crystal & space group & system & functional & remark & result & expt. \\
\hline
tetragonal LiBi & P4/mmm & +2.4% uniaxial deformation along [100] & MACE-MPA-0 (machine-learned potential) & without LO-TO splitting & highest-frequency Γ mode without LO–TO splitting 237 1/cm & - \\
hexagonal Na4NCl & P-6m2 & - & rev-vdW-DF2 & - & E_form -0.3 eV per atom & - \\
orthorhombic ScV3FeO8 & Cmc21 & - & r²SCAN & - & maximum atom-resolved spin moment 3.940 μ_B & - \\
trigonal NaCaCrF6 & P-31c & - & PBE+U & - & magnetic moment 0.3 Bohr magnetons per atom & - \\
orthorhombic Ga2Al3N4As & Imm2 & - & r²SCAN & - & E_form -0.8 eV per atom & - \\
tetragonal CaZn2Ga2 & P4/nmm & lattice parameters set to BaZn2Ga2 values & GGA-PBE & - & calculated energy band gap 0.0 eV & - \\
hexagonal Hg2SbI & P-6m2 & pressurized to 0.5 GPa & WC & - & density of states at the Fermi energy 0.508 states/eV per atom; mean Fermi speed 6.501 10⁵ m/s & - \\
rhombohedral AuBe & R-3m & - & LDA & - & DOS within ~0.2 eV of E_F 0.304 states/eV per atom; shear modulus (VRH average) 31.26 GPa; E_Hill 88.48 GPa; ΔE (vs. P213 phase) 276.1 meV/atom & - \\
orthorhombic ZrSi3Ge4 & Pmm2 & - & GGA-PBEsol & - & E_form 0.2 eV per atom & - \\
monoclinic ZrTaNb4N6 & C2/m & - & r2SCAN+rVV10 & - & DOS within ~0.4 eV of E_F 0.291 states/eV per atom & - \\
antiperovskite Sc3InC & - & - & GGA-PBE & doubtful & DOS within ~0.2 eV of E_F 0.152 states/eV per atom & - \\
trigonal Si2CGe & P3m1 & biaxial ε_∥ = -1%, (0001) plane & GGA-PBEsol & - & lattice parameter along the a axis 3.409 Å; unit-cell edge length c 17.79 Å; density 3.918 g/cm³; average nearest-neighbor distance 2.048 Å; shortest bond length from Ge to its first coordination sphere 2.266 Å; largest Ge–ligand distance in the first coordination shell 2.388 Å & - \\
AsGa3N4 & P3m1 & on the lattice of InGa3N4 & GW (G0W0@PBE) & - & calculated energy band gap 0.5 eV & - \\
rhombohedral HgZnSTe & R3m & pressurized to 4 GPa & r²SCAN & without LO-TO splitting & highest-frequency Γ mode without LO–TO splitting 322 1/cm & - \\
monoclinic YScN2 & C2/m & atomic ordering with R-3m symmetry & WC & doubtful: it includes the strain energy of another functional's geometry & E − E(C2/m ordering) -9.770 meV/atom & - \\
zinc-blende CdSe & F-43m & +3% uniaxial strain along [001] & GGA-PBE & - & mean atomic volume 30 Å3/atom & unstrained CdSe (P63mc): volume = 28.05 Å³/atom (diffraction) \\